orthorhombic W2SiC (Imm2, No. 44) by TPSS -> computed band gap 0.00 eV
rhombohedral K2PbSe2O8 (R-3m, No. 166), -1.6% biaxial strain in the (11-20) plane by DFT (LDA) -> computed band gap 3.53 eV
Zn2Co2N (P4/mmm) by DFT (LDA) -> computed band gap 0.00 eV
orthorhombic Hg4CdSe2Te3 (Imm2, No. 44) by PBEsol+D3(BJ) -> computed band gap 0.00 eV
WTaMoRu (P4mm) by DFT-HSE06 -> computed band gap 0.00 eV
Cs2CdO2 (I4/mmm) by DD-RSH-CAM -> computed band gap 4.57 eV
Cs2GeF2Cl4 (I4/mmm), +3% biaxial strain in the (001) plane by DFT-HSE06 -> computed band gap 4.74 eV
hexagonal Ga2O3 (gallium oxide) (P6_3/mmc, No. 194) by HSEsol -> computed band gap 3.85 eV [experiment: Ga2O3 (β): band gap 4.6 eV (bulk sample, REELS)]
orthorhombic TeO3 (tellurium trioxide) (Pnnm, No. 58) by DD-PBE0+SOC -> computed band gap 3.18 eV [experiment: TeO3 (R-3c): optical gap 3.1 eV (at an unstated temperature, by diffuse reflectance)]
rhombohedral Pb2Zn2S3Se (R-3m, No. 166) by DFT-HSE06 -> computed band gap 0.30 eV
tetragonal LaYAl2 (P4/mmm, No. 123) by DFT-HSE06 -> computed band gap 0.00 eV
Cd5SnS5Te (P3m1), on the lattice of Pb5SnS5Te by DFT-r2SCAN -> computed band gap 1.09 eV